{"formula": "wurtzite AlP", "sg": "P63mc", "xc": "DFT-r2SCAN", "remark": "doubtful: it includes the strain energy of another functional's geometry", "E_f [eV atom⁻¹]": -0.74, "experimental value": "AlP (F-43m): formation enthalpy -39.8 kcal/mol (298 K)"}
{"formula": "Al4 Ge1 O14 Si2 Sn1", "sg": "Cm", "xc": "PBE+D3(BJ)", "remark": "doubtful: it includes the strain energy of another functional's geometry", "E_f [eV atom⁻¹]": -2.50}
{"formula": "L10 NiCu", "xc": "DFT-r2SCAN", "E_f [eV atom⁻¹]": 0.08}
{"formula": "Al1 B1 Ga1 P3", "sg": "Pm", "xc": "PW91", "remark": "doubtful: it includes the strain energy of another functional's geometry", "E_f [eV atom⁻¹]": -0.31}
{"formula": "ilmenite-type MgGeO3", "sg": "R-3", "xc": "DFT-PBEsol", "remark": "doubtful: it includes the strain energy of another functional's geometry", "E_f [eV atom⁻¹]": -2.26, "experimental value": "MgGeO3 (phase not stated): formation enthalpy -1208.3 kJ/mol (298 K)"}
{"formula": "Ge1 S9 Si2 Zn3", "case": "two-dimensional crystal", "xc": "DFT-PBEsol", "E_f [eV atom⁻¹]": -0.49}
{"formula": "Al4 Mg1 O8 Zn1", "sg": "F-43m", "xc": "MACE-MPA-0 (machine-learned potential)", "E_f [eV atom⁻¹]": -2.96}
{"formula": "Bi1 I1 Se1", "sg": "Pnma", "xc": "DFT (LDA)", "remark": "doubtful: it includes the strain energy of another functional's geometry", "E_f [eV atom⁻¹]": -0.53, "experimental value": "formation enthalpy -102.4 kJ/mol (powder, 298 K, EMF with an ionic-liquid electrolyte)"}
{"formula": "Hf2 N3 Sc1", "sg": "Immm", "xc": "DFT-PBEsol", "E_f [eV atom⁻¹]": -2.08}
{"formula": "WMoTe4", "sg": "Pmn21", "case": "sheet, 1 layer", "xc": "DFT (LDA)", "remark": "doubtful: it includes the strain energy of another functional's geometry", "E_f [eV atom⁻¹]": -0.05}
{"formula": "YRe2SiC", "sg": "Cmcm", "xc": "MACE-MPA-0 (machine-learned potential)", "E_f [eV atom⁻¹]": -0.50}
{"formula": "Al4PAs2Sb", "sg": "P-42m", "xc": "DFT-PBE", "E_f [eV atom⁻¹]": -0.40}
{"formula": "Zn2SnGeN4", "sg": "Pc", "xc": "PBE+D3", "remark": "doubtful: it includes the strain energy of another functional's geometry", "E_f [eV atom⁻¹]": -0.09}
{"formula": "MgGeAs2", "sg": "I-42d", "xc": "PBE+D3(BJ)", "remark": "doubtful: it includes the strain energy of another functional's geometry", "E_f [eV atom⁻¹]": -0.22}
{"formula": "B1 Ni2", "sg": "I4/mcm", "xc": "DFT-PBEsol", "E_f [eV atom⁻¹]": -0.35, "experimental value": "formation enthalpy -63.8 kJ/mol (tetragonal, 298 K)"}
{"formula": "β-FeP4", "sg": "C2/c", "xc": "DFT-PBEsol", "E_f [eV atom⁻¹]": -0.48}